Calculated properties

orthorhombic SnAg$_{2}$BaSe$_{4}$ (010) surface in #23, 7.4 Å thick film by PBEsol -> theoretical VBM–CBM gap 1.32 eV; vs expt.: bulk SnAg2BaSe4 (I222): band gap 1.42 eV (298 K, diffuse reflectance)
stishovite (SiO$_{2}$) in #136 by GLLB-SC -> theoretical VBM–CBM gap 8.40 eV; vs expt.: optical gap 8.75 eV (single crystal, 290 K, optical absorption threshold)
rhombohedral LiAgCl$_{2}$ in #166 by LDA (VWN) -> theoretical VBM–CBM gap 2.25 eV
TiSi3O8 in C2 by PBEsol -> theoretical VBM–CBM gap 4.41 eV
LiInO2 in I41/amd, (001) surface, 7.1 Å film by PBE+D3(BJ) -> theoretical VBM–CBM gap 0.87 eV; vs expt.: bulk LiInO2 (tetragonal, I41/amd): band gap 4.0 eV (powder, UV-vis diffuse reflectance)
diamond cubic Si in Fd-3m by r2SCAN -> theoretical VBM–CBM gap 0.72 eV; vs expt.: band gap 1.12 eV (cubic, 298 K)
SbSeI in Pnma by PBE+D3 -> theoretical VBM–CBM gap 1.28 eV; vs expt.: band gap 1.66 eV
rhombohedral PtKCsCl$_{3}$Br$_{3}$ (11$\bar{2}$0) surface in #160, 15.0 Å thick film by HSEsol -> theoretical VBM–CBM gap 2.76 eV